At the CHGNet 0.3.0+D3(BJ) (machine-learned potential) level, PbFCl-type SrFBr (-1% axial strain in the [110] direction) shows a V/N of 21.9 A^3/atom.
According to DFT (r2SCAN), orthorhombic Na$_{4}$Cr$_{3}$Fe$_{3}$O$_{12}$ (F222) has a max. atomic spin moment m$_{s}$ of 3.920 μB.
According to DFT (PBE), Pb2ZrTiO6 (R3m) has an electron effective mass of 1.48 m0.
According to PET-OMat-S (machine-learned potential), monoclinic In$_{4}$Ga$_{2}$NAs$_{5}$ (C2) has a lowest zone-center optical phonon frequency (negative if imaginary) of 43.96 cm⁻¹.
At the WC level, cubic LiCuTi$_{4}$S$_{8}$ (F$\bar{4}$3m) (+2% axial strain in the [111] direction) shows a theoretical band gap of 0.00 eV.
At the DFT (PBE) level, hexagonal CaMg$_{14}$Nb (P$\bar{6}$m2) (-0.8% (0001) biaxial strain) shows an electronic density of states near the Fermi level (within about 0.4 eV) of 0.615 states/eV per atom.
At the PW91 level, orthorhombic chromium orthovanadate (-1% axial strain in the [001] direction) shows a magnetic moment of 0.50 μ_B/atom.
At the r2SCAN+D3(BJ) level, In2Ga6Te3Se5 (P3m1) shows a unit cell dimension a of 3.944 angstrom, a c of 33.20 angstrom, a density ρ of 5.291 g/cc, an average nearest-neighbor distance of 2.532 angstrom, a distance from indium to the closest atom in its first coordination shell of 2.625 angstrom and a maximum distance from In to its first-shell neighbors of 2.781 angstrom.
At the hybrid DFT (HSE06) level, a freestanding sheet of Mg$_{2}$Cd$_{2}$I$_{5}$Cl$_{3}$ shows a theoretical minimum vertical band gap of 3.249 eV.
At the PET-OMat-S (machine-learned potential) level, rhombohedral Co$_{3}$PdSi$_{4}$ (R3) (under an applied pressure of 12 GPa) shows a V/N of 11.1 A^3/atom.
At the GW (G0W0 from PBE) level, In2Ga2PAs3 (Pm) shows a theoretical minimum vertical band gap of 0.753 eV.
At the HSE06@PBE level, GeSiO4 (P21) (-1.5% biaxial strain in the (001) plane, other dimensions held) shows a theoretical minimum vertical band gap of 6.110 eV.
At the DFT (PBEsol) level, orthorhombic WMoN$_{2}$ (Imm2) (+0.5% axial strain in the [100] direction) shows a V/N of 9.9 A^3/atom.
According to DFT (PBE), a freestanding sheet of NbWZrS$_{6}$ has a workfunction of 5.97 eV.
As measured, unstrained ZnSe (wurtzite, P63mc) has a band gap of 2.8 eV. At the GLLB-SC level, wurtzite zinc(II) selenide (+2% (0001) biaxial strain) shows a theoretical band gap of 1.98 eV.
According to GW (G0W0 from PBEsol), orthorhombic SiGe (Pmma) has a theoretical minimum vertical band gap of 1.033 eV.
According to DFT (PBE), trigonal Pt$_{2}$Ga$_{3}$ (P$\bar{3}$m1) (remark: doubtful) has an electronic density of states near the Fermi level (within about 0.2 eV) of 0.232 states/eV per atom.
According to DFT (PBEsol), trigonal Ge$_{6}$Si$_{5}$C (P3m1) (under an applied pressure of 20 GPa) has an electronic density of states near the Fermi level (within about 0.4 eV) of 0.120 states/eV per atom.
At the PET-OMat-S (machine-learned potential) level, hexagonal Mn$_{2}$SeTe (P$\bar{6}$m2) shows a V/N of 21.2 A^3/atom.
According to DFT (PBEsol), Al5B2N7 (R3m) has a directionally averaged hole effective mass (harmonic mean) of 0.819 m0.
At the SevenNet-0 (machine-learned potential) level, Ba2LiAlO4 (P4/mmm) shows a VRH shear modulus G of 34.24 GPa, a VRH-averaged elastic modulus E of 89.67 GPa, a C11 of 127.4 GPa, a C12 of 60.18 GPa, a C13 of 58.26 GPa and a C33 of 102.8 GPa.
Experimentally, CdVO3 (Pnma) has a net moment of 0.2 μB/atom (roughly, at 2 K, by SQUID magnetometry, on a polycrystal). According to DFT (PBEsol), orthorhombic CdVO$_{3}$ (Cmcm) (initial space group Cmcm) has a magnetic moment of 0.20 μ_B/atom.
According to PET-OMat-S+D3(BJ) (machine-learned potential), orthorhombic Cd$_{2}$ZnSTe$_{2}$ (Imm2) (+1% (001) biaxial strain) has a V/N of 29.2 A^3/atom.
According to rev-vdW-DF2, monoclinic MgGeTe$_{3}$ (Pm) (+1.2% (001) biaxial strain) has a V/N of 30.4 A^3/atom.
In experiments on unstrained MgF2 (P42/mnm), the band gap is 12.2 eV. At the GW (G0W0 from PBE) level, rutile MgF2 (P42/mnm) (-2% biaxial strain in the (001) plane) shows a theoretical band gap of 11.30 eV.
According to DFT (r2SCAN), K3Sb2Cl9 (P321) (+3% biaxial strain in the (0001) plane, other dimensions held) has a theoretical minimum vertical band gap of 3.068 eV.
At the DFT (PBE) level, monoclinic magnesium metagermanate (C2/m) (remark: doubtful) shows a directionally averaged hole effective mass (harmonic mean) of 3.012 m0.
At the MACE-MPA-0 (machine-learned potential) level, Y2GeSiO7 (Cm) (remark: without LO-TO splitting) shows a top zone-centre optical mode of 957 cm⁻¹.
According to DFT (PBE), tetragonal Ba$_{2}$ZrTiO$_{6}$ (P4/mmm) (+2.4% equibiaxial strain in (001), other strain components zero) has a directionally averaged hole effective mass (harmonic mean) of 1.248 m0.
According to DFT (PBE), orthorhombic ZrTiSi$_{2}$ (Pmmm) has a K$_{0}$ of 121 GPa.
At the MACE-MPA-0 (machine-learned potential) level, rhombohedral Ge$_{3}$SiO$_{8}$ (R$\bar{3}$) (-0.8% axial strain in the [1$\bar{1}$00] direction) shows a V/N of 8.6 A^3/atom.
According to SevenNet-l3i5 (machine-learned potential), Li2BiCl5 (I4/m) has a V/N of 26.1 A^3/atom.